Simulation summary

Within DFT (r2SCAN), Cs₄ThO₄ (space group P4₂/nmc, no. 137) is found to have a mean atomic volume of 27.3 Å³/atom. LaAgSb₂ (space group Imm2, no. 44) was studied in r²SCAN+rVV10, where its mean atomic volume equals 26.4 Å³/atom. Sr₃SnTe₄ (space group Fmm2, no. 42) was studied in r²SCAN+rVV10, where its mean atomic volume equals 36.3 Å³/atom. SrPbI4 (space group Pmc21) was studied in r²SCAN+rVV10, where its mean atomic volume equals 41.2 Å³/atom. NaScSe₂ (space group P3m1, no. 156) was studied in r²SCAN+rVV10, where its mean atomic volume equals 25.1 Å³/atom. CsGaSBr2 (space group Pna21) was studied in DFT (PBEsol), where its mean atomic volume equals 34.4 Å³/atom. Within r²SCAN+rVV10, cesium monoantimonide (space group I4/mmm, no. 139) is found to have a mean atomic volume of 41.9 Å³/atom. In the lab, CsSb (P212121) shows a volume of 46.16 Å³/atom (diffraction). Within DFT (LDA), YPd2Ga3 (space group P6/mmm) is found to have a mean atomic volume of 16.5 Å³/atom. Ta3SbS4Cl2 (space group C2/m) was studied in optB86b-vdW, where its mean atomic volume equals 20.6 Å³/atom. ScNiSi₃ (space group Cmmm, no. 65) was studied in DFT (r2SCAN), where its mean atomic volume equals 15.1 Å³/atom. Within r²SCAN+rVV10, Ba₂Pt₃ (space group Cmce, no. 64) is found to have a mean atomic volume of 24.8 Å³/atom. HgICl (space group Pmmn) was studied in r²SCAN+D4, where its mean atomic volume equals 33.7 Å³/atom. Bi2SeCl (space group R-3m) was studied in r²SCAN+rVV10, where its mean atomic volume equals 31.7 Å³/atom. ZrNiGeSi₂ (space group Cmmm, no. 65) was studied in DFT (PBE), where its mean atomic volume equals 15.8 Å³/atom. Within r²SCAN+rVV10, Ta₃TeSe₅ (space group Cm, no. 8) is found to have a mean atomic volume of 22.9 Å³/atom. Within r²SCAN+rVV10, 6H-lead iodide is found to have a mean atomic volume of 42.4 Å³/atom. Experiment gives it a volume of 41.84 Å³/atom (diffraction). Within DFT (r2SCAN), Nb₄C₃S (space group P-6m2, no. 187) is found to have a mean atomic volume of 12.6 Å³/atom. Within r²SCAN+rVV10, MoB₂O₆ (space group Cm, no. 8) is found to have a mean atomic volume of 12.3 Å³/atom. Within DFT (r2SCAN), lead magnesium niobate (space group C2/m, no. 12) is found to have a mean atomic volume of 13.2 Å³/atom. PtIn2I6 (space group R-3) was studied in r²SCAN+rVV10, where its mean atomic volume equals 36.1 Å³/atom. Sc6Ir7Al16 (space group Fm-3m) was studied in DFT (r2SCAN), where its mean atomic volume equals 16.1 Å³/atom. Pa₂NiSi₃ (space group P-6m2, no. 187) was studied in DFT (r2SCAN), where its mean atomic volume equals 17.9 Å³/atom. Within DFT (r2SCAN), cesium arsenate (space group I-42m, no. 121) is found to have a mean atomic volume of 24.4 Å³/atom. In the lab, Cs3AsO4 (Pnma) shows a volume of 23.30 Å³/atom (diffraction). BiAlWO6 (space group P3) was studied in r²SCAN+D4, where its mean atomic volume equals 12.4 Å³/atom. Within r²SCAN+rVV10, Ag2ZnTeI2 (space group P63mc) is found to have a mean atomic volume of 32.0 Å³/atom. Within r²SCAN+rVV10, calcium pyroniobate (space group P2₁, no. 4) is found to have a mean atomic volume of 12.6 Å³/atom. Measurements on it find a volume of 12.75 Å³/atom (diffraction). La₂CoSn₄ (space group Amm2, no. 38) was studied in r²SCAN+rVV10, where its mean atomic volume equals 26.1 Å³/atom. RhSb (space group P6₃/mmc, no. 194) was studied in DFT (r2SCAN), where its mean atomic volume equals 19.2 Å³/atom. As measured, RhSb (Pnma) has a volume of 18.23 Å³/atom (diffraction). Within r²SCAN+U, Ni3MnO4 (space group R-3m) is found to have a mean atomic volume of 9.6 Å³/atom. Ag₆In₂H (space group Fm-3m, no. 225) was studied in DFT (r2SCAN), where its mean atomic volume equals 16.7 Å³/atom. Within DFT (PBEsol), TlScOF2 (space group P4/mmm) is found to have a mean atomic volume of 14.5 Å³/atom. LiPH₂ (space group Imm2, no. 44) was studied in r²SCAN+rVV10, where its mean atomic volume equals 14.5 Å³/atom.